First-principles data

Formula; Space group; Case; Method; Remark; Volume [Å³ per atom]; expt.
ordered Sn0.2Ge0.8S0.4Se0.6; R3m, rhombohedral; -; LDA; -; 21; -
SrNi5; P6/mmm, hexagonal; -; PET-OMat-S (machine-learned potential); -; 14; -
TiCrC2; R-3m, rhombohedral; under uniaxial strain of +1% in the [11-20] direction; PBE; doubtful; 9; -
cubic double perovskite ScPb2SbO6; -; -; PBEsol; -; 13; -
CuAu-ordered In0.5Ga0.5Sb; P-4m2, tetragonal; under biaxial strain of -1% in the (001) plane; PBE; -; 33; -
LiCo2S4; Fd-3m, cubic; -; PBE; -; 16; -
NbSnS4; Cmmm, orthorhombic; -; PW91; -; 23; -
CsInOS; Pmm2, orthorhombic; under an applied pressure of 3 GPa; MACE-MPA-0 (machine-learned potential); -; 26; -
Ag4CuNiSn2; Pm, monoclinic; -; PBE; -; 18; -
MgLi2; Fd-3m, cubic; -; vdW-DF; -; 20; -
Fe3CoPt3Ni5; Pmm2, orthorhombic; -; PBE; -; 12; -
InGaAl2O6; Cm; +3% biaxial strain in the (010) plane; PBEsol; -; 11; -
LiGaSSe; P3m1, trigonal; -; PBE+D4; -; 21; -
cubic lead hafnium oxide; -; under an applied pressure of 3 GPa; PBEsol; -; 14; PbHfO3 (Pbam) at ambient pressure: volume = 13.97 Å³/atom (diffraction)
Ge; Ia-3; -; rev-vdW-DF2; -; 22; Ge (Fd-3m): volume = 22.63 Å³/atom (diffraction)
MgCu2SiO4; P-3m1; -; rigid-ion Morse (force field); -; 11; -